Q: What does DFT-r2SCAN give for the (001) surface plane of Cu7Ge3 (space group C2/m, #12)?
A: The surface energy is 0.9 J/m2.

Task: estimate the DFT-r2SCAN result for the (40-1) surface plane of BaNi3As2 (space group C2/m, #12) (no spin).
Answer: surface energy 0.9 J/m2

Q: What does DFT-r2SCAN give for the (010) surface plane of Pr2Ni7P4 (space group Pmn2_1, #31) (no spin)?
A: The surface energy is 1.6 J/m2.

Task: estimate the DFT-HSE06 result for Sr2(O2)F2 (space group C2/m, #12).
Answer: calculated band gap 5.4 eV

Q: What does DFT-HSE06 give for orthorhombic inverse perovskite Sr3SiO?
A: The calculated least direct gap is 0.70 eV and the calculated band gap with spin-orbit coupling is 0.70 eV.
As measured, it has an optical gap of 0.84 eV (from a Tauc plot for a direct gap, at room temperature, by diffuse reflectance, on a pressed powder).

Q: What does DFT-r2SCAN give for a neutral Al vacancy defect in AlTiN2 (space group R-3m, #166)?
A: The change of the net moment by a vacancy is 0.00 μB.

Q: What does r2SCAN+U give for the (001) surface plane of Fe7In(PO4)8 (space group P1, #1)?
A: The surface energy is 0.6 J/m2.

Q: What does r2SCAN+rVV10 give for a neutral Cd vacancy defect in AgCd2GaTe2S2 (space group Fmm2, #42) (Cd-rich)?
A: The defect formation energy is 2.6 eV.

Q: What does the study of adsorption in HSE06 (starting from r2SCAN+rVV10's structures) give for the (110) surface plane of MgSnP2 (space group I-42d, #122)?
A: The adsorption energy of CO by HSE06 is -0.52 eV.

Q: What does DFT-r2SCAN give for In2Si2O7 (space group C2/m)?
A: The volume is 12 Å³/atom.
Experimentally, In2Si2O7 (C2/m) has a volume of 11.89 Å³/atom (300 K, diffraction).

Task: estimate the DFT-r2SCAN result for Hf2VAl3 (space group R-3m) (remark: 61% if the elements aren't told apart).
Answer: share of the equilibrium shape on its main form of face 33.5 %

Q: What does DFT-HSE06 give for MgGa2SnN4 (space group I-42m, #121)?
A: The calculated band gap is 2.4 eV.

Task: estimate the a fit to the RPA's screening (on r2SCAN's bands) result for SrCa(O2)2 (space group C2/m, #12).
Answer: inverse range of the screening 1.47 Å⁻¹

Task: estimate the r2SCAN+rVV10 result for the (101) surface plane of ZrCuSn (space group Pnma, #62).
Answer: work function 4.5 eV

Q: What does r2SCAN, against HSE06's band edges give for the P self-interstitial in copper selenophosphate (space group Pmn2_1, #31)?
A: The defect's donor level, below the conduction-band bottom is 1.02 eV, the defect's acceptor level, above the valence-band top is 0.89 eV and the defect's deepest level, from the nearer band edge is 0.17 eV.

Q: What does DFT-HSE06 give for Ca2MgBi2 (space group Cmc2_1, #36)?
A: The calculated band gap is 0.7 eV.

Q: What does r2SCAN+U give for CaMo2O4 (space group Pnma, #62)?
A: The energy of formation is -2.4 eV/atom.

Q: What does r2SCAN+rVV10 give for Sr3Zn (space group P4/mmm, #123)?
A: The bulk modulus is 18 GPa.

Task: estimate the DFT-r2SCAN result for the (110) surface plane of η-trimanganese dinitride.
Answer: surface energy 1.0 J/m2

Task: estimate the DFT-HSE06 result for Ca2Bi2O5 (space group P-1, #2).
Answer: calculated least direct gap 3.85 eV and calculated band gap with spin-orbit coupling 3.68 eV

Task: estimate the DFT-r2SCAN result for BaPt3In2 (space group P6/mmm, #191).
Answer: energy of formation -0.7 eV/atom

Q: What does DFT-r2SCAN give for Mo2CoB2 (space group Immm, #71)?
A: The shear modulus is 211 GPa and the Young's modulus is 521 GPa.

Task: estimate the r2SCAN+rVV10 result for CaSbS2Br (space group Pnma).
Answer: shear modulus 16 GPa and Young's modulus 41 GPa

Q: What does r2SCAN+U give for Li16Fe8CrB7O32 (space group P1, #1)?
A: The bulk modulus is 106 GPa.

Q: What does DFT-r2SCAN give for the (100) surface of Li3BaGe2 (space group C2/m)?
A: The work function is 2.2 eV.

Q: What does r2SCAN+rVV10 give for KV2Te3 (space group P2_1/m, #11)?
A: The largest atomic moment is 2.40 μB and the magnetisation is 0.00 T.

Task: estimate the r2SCAN+U with independent particles and HSE06's gap result for cubic spinel cobalt ferrite (gap: HSE06, wavelength: 589, thickness: 500).
Answer: spread of the onset of absorption between polarisations 0.00 eV, absorption coefficient at 589 nm 0.00 per μm, limiting solar efficiency of a film 500 nm thick 5.5 % and electronic permittivity by independent particles 4.95

Q: What does DFT-r2SCAN give for the (100) surface plane of SrRh3Sb2 (space group C2/m, #12)?
A: The surface energy is 1.0 J/m2.

Q: What does DFT (LDA) give for the (20-1) surface of Zr2NiGe2 (space group C2/m) (no spin)?
A: The work function is 3.5 eV.

Q: What does DFT-r2SCAN give for Pb2MgUO6 (space group P2_1/c, #14)?
A: The energy of formation is -2.4 eV/atom.

Q: What does DFT-HSE06 give for TlErTe2 (space group R-3m) (remark: 4f levels left out)?
A: The calculated band gap is 1.0 eV.

Task: estimate the DFT-r2SCAN result for Fe2Co2Al7 (space group C2/m, #12).
Answer: bulk modulus 137 GPa